When AuPd3 (Cmmm) is calculated with PET-OMat-S (machine-learned potential), the formation energy is -0.05 eV per atom.
As measured, unstrained InSb (F-43m) has a volume of 34.12 Å³/atom (diffraction). When wurtzite InSb (+1.2% strain applied along the [0001] axis) is calculated with HSE12s, the volume is 35.1 Å³ per atom.
When vacancy-ordered double perovskite PtRb₂Cl₆ (-0.5% (001) biaxial strain) is calculated with GGA-PBEsol (remark: doubtful), the electron effective mass is 0.68 electron masses.
We ran r2SCAN meta-GGA on CoNiSi (P63/mmc) (on the lattice of CoPdSi) and found that its magnetic moment is 0.39 μB per atom.
We ran GGA-PBEsol on BiCo₂MgO₆ (R3) (at 16 GPa) and found that its volume is 9.3 Å³ per atom.
When Ta₂Ca₃O₃Te₄ (P6₃) is calculated with vdW-DF-cx (remark: doubtful: the average over energy may be far from the value at the Fermi level itself, and can even change the other way), the density of states within about 0.4 eV of the Fermi level is 0.320 states/eV per atom.
We ran HSE06 hybrid DFT on SrP₂PtO₆ (R-3m) and found that its calculated smallest direct gap is 2.502 eV and its median energy of the optical transitions is 8.201 eV.
When Ta₂PbO₆ (P-31m) is calculated with r2SCAN meta-GGA, the formation energy is -2.76 eV per atom.
We ran r2SCAN+D3(BJ) on Zr4SnS10 (C2/m) (on the lattice of Zr4SnSe10) and found that its mean distance to the nearest neighbour is 2.571 Å and its mean distance from the S site to its 3 nearest neighbours is 2.601 Å.
When BiScCa₂O₆ (Fm-3m) is calculated with TM, the formation energy is -2.40 eV per atom.
When unstrained GaS (P63/mmc) is measured, the volume is 21.57 Å³/atom (diffraction). We ran r2SCAN+D3(BJ) on GaS (R-3m) (-1% biaxial strain in the (10-10) plane) and found that its volume is 21.1 Å³ per atom.
When K₃RbI₄ (Cmmm) is calculated with HSE06 hybrid DFT, the bulk modulus is 11 GPa.
Experimentally, SrAg2Si2 (I4/mmm) has a volume of 20.11 Å³/atom (diffraction). When SrAg2Si2 (I4/mmm) is calculated with GGA-PBEsol, the volume is 19.5 Å³ per atom.
We ran PET-MAD-S 1.6+D3(BJ) (machine-learned potential) on Na₂CsPSe₄ (I-42m) and found that its formation energy is -0.96 eV per atom.
When Y8Te3Se (Amm2) is calculated with GGA-PBEsol, the bulk modulus is 67 GPa.
We ran MACE-MPA-0 (machine-learned potential) on AgCNSe (Pnnm) and found that its volume is 23.7 Å³ per atom.
We ran rigid-ion Morse (force field) on NiZnO₂ (Pmmm) and found that its elastic Debye temperature is 636.6 K.
When Xe (solid, Fm-3m) is measured, the bulk modulus is 3.63 GPa (4 K, piston-cylinder compression). We ran PET-OMat-S+D3(BJ) (machine-learned potential) on Xe (Fm-3m) and found that its bulk modulus is 3 GPa.
Measurements on IrTiGe (Pnma) find a = 6.267, b = 3.944, c = 7.362 Å (polycrystal, 295 K, powder XRD, on the paper's own axes). We ran r2SCAN meta-GGA on IrTiGe (Pnma) and found that its lattice constant a is 6.294 Å, its lattice constant b is 3.944 Å, its lattice constant c is 7.363 Å, its density is 11.37 g/cm³, its mean distance to the nearest neighbour is 2.525 Å and its shortest distance from Ir to another atom is 2.435 Å.
We ran PET-MAD-S 1.6 (machine-learned potential) on Pb₆AgBa (P4/mmm) and found that its bulk modulus is 39 GPa.
When Bi₂InZn₂ (I4/mmm) (in the unit cell of Zn₂InSb₂) is calculated with r2SCAN+SOC, the density of states within about 0.2 eV of the Fermi level is 0.337 states/eV per atom.
When ZrSnS2Se2 (Cm) (-1.5% biaxial strain in the (010) plane) is calculated with r2SCAN meta-GGA, the lattice constant a is 12.94 Å, the lattice constant b is 7.632 Å, the lattice constant c is 7.396 Å, the density is 4.769 g/cm³, the mean distance to the nearest neighbour is 2.584 Å and the shortest distance from Sn to its first shell of neighbours is 2.616 Å.
When C10H14O4Pt (P-1) is calculated with DFT-LDA (remark: doubtful), the hole mass (harmonic mean over directions) is 2.122 m_e.
When V8Co (I4/mmm) is calculated with r2SCAN meta-GGA, the lattice constant a is 8.792 Å, the lattice constant c is 2.984 Å, the density is 6.717 g/cm³ and the mean distance to the nearest neighbour is 2.537 Å.